* TlBaVO4 (001) (No. 62): r2SCAN+rVV10 semilocal ionisation energy 4.77 eV, semilocal electron affinity 1.01 eV
* zincblende AlP (110): r2SCAN+rVV10 semilocal ionisation energy 5.95 eV, semilocal electron affinity 4.09 eV
* stannite-type CuZn2InS4 (110): r2SCAN+rVV10 semilocal ionisation energy 5.51 eV, semilocal electron affinity 4.30 eV
* CaBi2Ta2O9 (110) (No. 36), against: CdTe: r2SCAN+rVV10 semilocal ionisation energy 6.65 eV, semilocal electron affinity 3.23 eV
* Al2WO6 (110) (No. 136): r2SCAN+rVV10 semilocal ionisation energy 8.01 eV, semilocal electron affinity 6.01 eV
* Zn2TeI3 (10-2) (No. 14), against: TiO2: r2SCAN+rVV10 semilocal ionisation energy 6.51 eV, semilocal electron affinity 4.30 eV
* ordered InSe0.75S0.25 (0001) (No. 194): r2SCAN+rVV10 semilocal ionisation energy 5.65 eV, semilocal electron affinity 4.69 eV
* AgIn3As2Te2 (101) (No. 5): r2SCAN+rVV10 semilocal ionisation energy 4.98 eV, semilocal electron affinity 4.65 eV
* ZnGa2SiAs4 (110) (No. 121), atoms: as cut: r2SCAN+rVV10 semilocal ionisation energy 5.17 eV, semilocal electron affinity 3.87 eV
* YInSe3 (100) (No. 62): r²SCAN semilocal ionisation energy 5.94 eV, semilocal electron affinity 5.07 eV
* rutile SnO2 (110): r²SCAN semilocal ionisation energy 8.26 eV, semilocal electron affinity 6.49 eV; vs lab value: SnO2 (P42/mnm): electron affinity = 4.8 eV; SnO2 (rutile, P42/mnm): ionisation energy = 8.5 eV
* ZnTiN2 (100) (No. 33), against: water: r2SCAN+rVV10 semilocal ionisation energy 4.83 eV, semilocal electron affinity 2.15 eV
* Na2Y2B2TeO10 (P21/c), (010) surface: r2SCAN+rVV10 semilocal ionisation energy 5.78 eV, semilocal electron affinity 1.88 eV
* SrZn2P2 (10-11) (No. 164): r2SCAN+D3 semilocal ionisation energy 3.68 eV, semilocal electron affinity 2.61 eV; vs lab value: SrZn2P2 (P-3m1): ionisation energy = 5 eV (powder, photoelectron yield spectroscopy)
* CaY2O4 (010) (No. 62), against: GaN: r²SCAN semilocal ionisation energy 4.56 eV, semilocal electron affinity 0.30 eV
* K2Mg(CO3)2 (11-20) (No. 166): r2SCAN+rVV10 semilocal ionisation energy 5.92 eV, semilocal electron affinity 1.05 eV
* InGeTe3 (10-10) (No. 162), atoms: as cut: r2SCAN+rVV10 semilocal ionisation energy 4.97 eV, semilocal electron affinity 4.24 eV
* ZnGa2GeN4 (110) (No. 31): r2SCAN+rVV10 semilocal ionisation energy 6.04 eV, semilocal electron affinity 3.72 eV
* AgZnGaTe3 (010) (No. 9), against: TiO2: r2SCAN+rVV10 semilocal ionisation energy 4.96 eV, semilocal electron affinity 4.31 eV
* ZnSnN2 (11-20) (No. 156): r2SCAN+rVV10 semilocal ionisation energy 4.65 eV, semilocal electron affinity 3.42 eV
* Sr2CaTi3O9 (110) (No. 123), atoms: as cut, against: water: r2SCAN+rVV10 semilocal ionisation energy 8.11 eV, semilocal electron affinity 5.83 eV
* BiInSe3 (0001) (No. 160): r²SCAN (remark: from the mean of two unlike faces) semilocal ionisation energy 5.99 eV, semilocal electron affinity 4.84 eV
* SrNb2O4 (001) (No. 57), against: GaN: r²SCAN semilocal ionisation energy 3.17 eV, semilocal electron affinity 1.86 eV
* KDyS2 (10-14) (No. 166): r2SCAN+rVV10 (remark: 4f levels left out) semilocal ionisation energy 5.10 eV, semilocal electron affinity 2.49 eV
* Li4Hf3S8 (01-12) (No. 166), against: Si: r2SCAN+rVV10 (remark: from the mean of two faces 0.6 eV apart) semilocal ionisation energy 6.03 eV, semilocal electron affinity 4.45 eV
* CaHf(BO3)2 (01-12) (No. 148), atoms: as cut: r2SCAN+rVV10 semilocal ionisation energy 6.37 eV, semilocal electron affinity 0.66 eV
* Cd5OS4 (120) (No. 82): r2SCAN+D3 semilocal ionisation energy 6.22 eV, semilocal electron affinity 5.09 eV
* YZnAsO (100) (No. 129), against: CdTe: r2SCAN+rVV10 semilocal ionisation energy 4.06 eV, semilocal electron affinity 2.47 eV
* LaAg(CO3)2 (Pmc21), (010) surface: r2SCAN+rVV10 semilocal ionisation energy 4.82 eV, semilocal electron affinity 1.97 eV
* Bi(N3)3 (P-1), (100) surface: r2SCAN+rVV10 semilocal ionisation energy 6.74 eV, semilocal electron affinity 4.22 eV
* CdBe4Te5 (312) (No. 82), against: water: r2SCAN+rVV10 semilocal ionisation energy 5.41 eV, semilocal electron affinity 3.04 eV
* B6As (01-12) (No. 166): r2SCAN+rVV10 semilocal ionisation energy 6.28 eV, semilocal electron affinity 3.42 eV